Simulation summary

Formula	Symmetry	Case	expt.	Method	Remark	Result
ZnSnO2	C2/m	-	-	HSE06	-	computed least direct gap 2.81 eV; computed band gap with spin-orbit coupling 2.39 eV
LiNi4O5(101) surface	C2/m, no. 12	-	-	r²SCAN	-	work function 4.8 eV
FeLi2O8W2(012) surface	P-1, no. 2	-	-	HSE06, as a correction to r2SCAN+rVV10	about 0.7 eV less on a face of like energy	ionisation energy by HSE06 5.94 eV; electron affinity by HSE06 at the most stable face 3.49 eV
SiTe31Zr32	Cm, no. 8	-	-	r²SCAN	-	formation energy -1.0 eV/atom
trirutile-type MgO6Ta2	-	-	volume 11.38 Å³/atom (diffraction)	r²SCAN	-	volume 11 Å³/atom
CaGe2Ni2	I4/mmm, no. 139	-	-	GGA-PBEsol	-	phonon-limited resistivity at 300 K 17 μΩ cm
MoTaTi	C2/m, no. 12	-	-	r²SCAN	-	volume 17 Å³/atom
GdPdZn	P-62m, no. 189	-	-	r2SCAN+rVV10	-	bulk modulus 98 GPa
TiTa3O6	R-3	-	-	r2SCAN+rVV10	-	density 8.85 g/cm³; energy above competing phases -5 meV/atom; cohesive energy 7.52 eV/atom
CsFe2S3	Cmcm, no. 63	-	volume 25.18 Å³/atom (diffraction)	r²SCAN	-	volume 26 Å³/atom
CuGaHg2S4	I-4, no. 82	neutral sulfur vacancy defect, S-rich	-	r²SCAN	-	formation energy 1.9 eV
Al2Fe3Si3	P-1, no. 2	interstitial gold atom	-	r²SCAN	-	binding energy of one added Au atom -3.34 eV; volume that one added Au atom takes up 21.5 Å³; change of the cell's net moment with one Au atom added 1 μB